DFT results

compound, symmetry, case, expt., functional, result
rock-salt SrO, Fm-3m, -, -, r2SCAN, Fröhlich electron–LO-phonon coupling constant α for the conduction band 2.56; Fröhlich polaron binding energy for electrons 154.3 meV; mp* (large electron polaron) 0.909 m_0; Fröhlich coupling constant for holes 4.31; large-polaron binding energy Ep (holes) 267.7 meV; phonon-renormalized hole mass (Fröhlich polaron) 4.932 m_0
InNi3Zr3Sb2, Imm2, -, -, r2SCAN, bulk modulus B0 131 GPa
LuLiTe5, Cmcm, -, -, "a learned potential, on a structure that the potential relaxed and DFT didn't", "volume of the MLFF-optimized structure without DFT optimization 33.54 A^3/atom; energy of formation ΔEf from a machine-learned interatomic potential at the geometry optimized with that potential rather than DFT -0.762 eV atom⁻¹; ΔE_MLIP vs. competing phases (MLIP-relaxed, not DFT-relaxed) 90 meV/atom"
IrRuCsSi2, I-4m2, -, -, r2SCAN, cell volume per atom 24.6 A^3/atom
PdW2Ta, P42/mmc, (211) surface plane, -, r2SCAN, work function Φ 4.32 eV
Al9Co2La, Cmc21, -, -, r2SCAN, bulk modulus B0 99 GPa
Zr4KN5, R-3m, -, -, r2SCAN, D_calc 5.90 g/cm³; energy relative to competing phases 9 meV/atom; cohesive energy of the solid 6.45 eV atom⁻¹; N(EF) 0.15 per eV per atom
HoPt8, I4/mmm, "neutral Pt vacancy, Pt-rich", -, r2SCAN, formation energy 0.67 eV
ReSc2Si2, C2/m, -, -, r2SCAN, cell volume per atom 17.6 A^3/atom
NaSi3BO8, P21, -, NaSi3BO8 (P-1): volume = 11.33 Å³/atom (diffraction), r2SCAN+rVV10, cell volume per atom 11.8 A^3/atom
TiAs2O5, P-421m, -, -, HSE06, calculated electronic band gap 4.50 eV
ordered GaTe0.5Se0.5, P63mc, -, -, r2SCAN+rVV10, cell volume per atom 27.5 A^3/atom